Calculated properties

| crystal | symmetry | system | theory | remark | result | experiment |
|---|---|---|---|---|---|---|
| monoclinic La4N3 | C2/m, #12 | - | r²SCAN+rVV10 | - | net moment 0.11 μB per atom | - |
| monoclinic ZrW2O8 (zirconium tungstate) | C2/c, #15 | (20-1) face | DFT (r2SCAN) | perhaps lowered by a distortion | surface energy 0.78 J/m² | - |
| rhombohedral NiSe (nickel selenide) | R-3m, #166 | - | r²SCAN+rVV10 | - | shear modulus 20 GPa; Young's modulus 54 GPa | - |
| tetragonal Hg3Ti5 | P4/mmm, #123 | - | DFT (r2SCAN) | the magnetic order is undecided | largest atomic moment 1.01 μB; magnetisation 0.00 T; size of the spin polarisation at Fermi level 0.00 %; lead of parallel spins over the best other order -2 meV per magnetic atom | - |
| pyrite-type CdS2 | Pa-3, #205 | - | r²SCAN+rVV10 | - | energy of formation -0.50 eV per atom | - |
| cubic Al4SbAs3 | P-43m, #215 | - | HSE06 with spin-orbit coupling where it matters, at 300 K | - | density-of-states mass of the holes in HSE06 0.78 mₑ | - |
| orthorhombic RuCoNb | Imma, #74 | (013) face | DFT (r2SCAN) | - | work function 4.57 eV | - |
| orthorhombic Sn5Rh3Ca2 | Cmc21, #36 | - | DFT (r2SCAN) | - | energy of the cheapest swap of two unlike atoms 0.65 eV | - |
| hexagonal GaZnNd | P63mc, #186 | (11-24) face | DFT (r2SCAN) | - | surface energy 1.27 J/m² | - |
| CdAsS3 | C2/m | - | r²SCAN+rVV10 | no self-trapped carrier was found | hole self-trapping energy 0.00 eV | - |
| orthorhombic Rh2Mo | Cmcm, #63 | (311) face | DFT (r2SCAN) | - | surface energy 2.69 J/m² | - |
| trigonal AgLaF4 | P3, #143 | - | DFT (r2SCAN) | - | energy of formation -3.38 eV per atom | - |
| monoclinic Al4CaSrO8 | P21, #4 | - | DFT (r2SCAN) | - | energy of formation -3.31 eV per atom | - |
| tetragonal Ga4ZnNi | I4/mcm, #140 | (110) face, ISPIN = 1 | RPBE | - | surface energy 0.57 J/m² | - |
| triclinic TaTi4Ca4NaSi5O25 | P1, #1 | - | r²SCAN+U | - | bulk modulus 127 GPa | - |
| TmCu2Ge2 | I4/mmm | - | DFT (r2SCAN) | - | volume 16.3 Å³ per atom | volume = 16.46 Å³/atom (diffraction) |
| orthorhombic Zn2RhLi5 | Pbam, #55 | - | DFT (r2SCAN) | - | shear modulus 15 GPa; Young's modulus 39 GPa | - |
| rhombohedral MoCrF6 | R-3, #148 | - | r²SCAN+U | - | bulk modulus 32 GPa | - |
| BaCa2I6 | P-31m | - | DFT (r2SCAN) | - | volume 46.3 Å³ per atom | - |
| orthorhombic Al40Sc23AsO96 | C222, #21 | - | DFT (r2SCAN) | - | energy of formation -3.44 eV per atom | - |
| orthorhombic HgCu2SiSe3S | Pmn21, #31 | - | hybrid DFT (HSE06) | - | computed band gap 1.28 eV | - |
| tetragonal BeNi2 | I4/mmm, #139 | - | DFT (r2SCAN) | - | volume 9.2 Å³ per atom | - |
| monoclinic BaMoAs2O8 | C2/m, #12 | - | r²SCAN+U | - | computed least direct gap 1.78 eV; computed band gap with spin-orbit coupling 1.75 eV | - |
| MgTeO4 | P21/c | (010) surface | DFT (r2SCAN) | - | surface energy 1.20 J/m² | - |
| hexagonal Au3La | P63/mmc, #194 | (21-30) face | DFT (r2SCAN) | - | work function 4.29 eV | - |
| tetragonal Sc5Te4 | I4/m, #87 | (110) face | r²SCAN+rVV10 | - | surface energy 0.50 J/m² | - |
| orthorhombic In2BiTe3 | Immm, #71 | (105) face | DFT (r2SCAN) | - | surface energy 0.23 J/m² | - |
| orthorhombic AuLaBaS3 | Cmcm, #63 | - | r²SCAN+rVV10, without spin-orbit coupling, over all directions | - | mean electron mass 1.07 electron masses | - |
| BaAuGa2Ge | I4mm | - | DFT (r2SCAN) | - | net moment 0.00 μB per atom | - |
| Cd24Be5GeSe30 | C2 | - | HSEsol | - | net moment 0.00 μB per atom | - |
| spinel Y2CdS4 | Fd-3m | (100) surface | DFT (r2SCAN) | may be polar | surface energy 0.78 J/m² | - |
| triclinic Ag16Hg8Ge7RuO32 | P1, #1 | - | DFT (r2SCAN) | - | volume 15.0 Å³ per atom | - |